Simulation summary

[a Pourbaix diagram (r2SCAN, with tabulated energies of ions and oxides)] Al2Ga3La3O14Sn [P321], pH: 7: Gibbs free energy relative to the stable Pourbaix phases at 1.23 V and pH 7 = 0.08 eV/atom, proportion of atoms other than O and H forming aqueous or gaseous species at 1.23 V and pH 7 = 33 %, Pilling–Bedworth ratio for the O-containing solids formed at pH 7 and 1.23 V = 0.7
[a Pourbaix diagram (r2SCAN, with tabulated energies of ions and oxides)] O4SnTi [Cmmm], pH: 7: Gibbs free energy relative to the stable Pourbaix phases at 1.23 V and pH 7 = 0.02 eV/atom, proportion of atoms other than O and H forming aqueous or gaseous species at 1.23 V and pH 7 = 0.00 %, Pilling–Bedworth ratio for the O-containing solids formed at pH 7 and 1.23 V = 1.0
[a Pourbaix diagram (r2SCAN, with tabulated energies of ions and oxides)] MgVO3 [Cmcm], pH: 7: Gibbs free energy relative to the stable Pourbaix phases at 1.23 V and pH 7 = 0.28 eV/atom, proportion of atoms other than O and H forming aqueous or gaseous species at 1.23 V and pH 7 = 100 %, Pilling–Bedworth ratio for the O-containing solids formed at pH 7 and 1.23 V = 0.0
[a Pourbaix diagram (r2SCAN, with tabulated energies of ions and oxides)] O6RuScSr2 [P-1], pH: 7: Gibbs free energy relative to the stable Pourbaix phases at 1.23 V and pH 7 = 0.15 eV/atom, proportion of atoms other than O and H forming aqueous or gaseous species at 1.23 V and pH 7 = 50 %, Pilling–Bedworth ratio for the O-containing solids formed at pH 7 and 1.23 V = 0.5